- MgZn4SeTe4 in Imm2, -1.2% uniaxial strain along [001]: TPSS calculated band gap 1.5 eV
- tetragonal AsBaHHg in P4/nmm, tetragonal: TASK calculated band gap 0.0 eV
- orthorhombic Na₂Se₃Ti in Imm2, orthorhombic: MACE-MPA-0 (machine-learned potential) (remark: without LO-TO splitting) highest optical phonon frequency at Γ 343 cm^-1
- tetragonal GaSiSrZn₂ in I4mm, tetragonal: MACE-MPA-0 (machine-learned potential) frequency of the lowest Γ-point optical mode (negative values denote imaginary frequencies) 59.67 cm^-1
- RbSnP in R3m, on the lattice of KSnP: DD-RSH-CAM calculated band gap 1.4 eV
- Rb2Pd3Se4 in Fmmm: rev-vdW-DF2 average electron effective mass 0.64 m0
- cubic BN in F4̄3m, cubic, +2% uniaxial strain along [001], other dimensions held: LDA ⟨ε∞⟩ 4.552, directionally averaged long-wavelength refractive index 2.134, birefringence n∥ − n⊥ relative to the optic axis 0.022; vs measured: unstrained BN (F-43m): electronic permittivity 4.46; unstrained BN (hexagonal layered (hBN), P63/mmc): size of the birefringence 0.9 (single crystal, at 250 nm, optically negative, imaging spectroscopic ellipsometry); unstrained BN (zincblende, F-43m): refractive index 2.1 (300 K)
- Ni3Sn4 in C2/m: LDA (remark: without LO-TO splitting) highest optical phonon frequency at Γ 248 cm^-1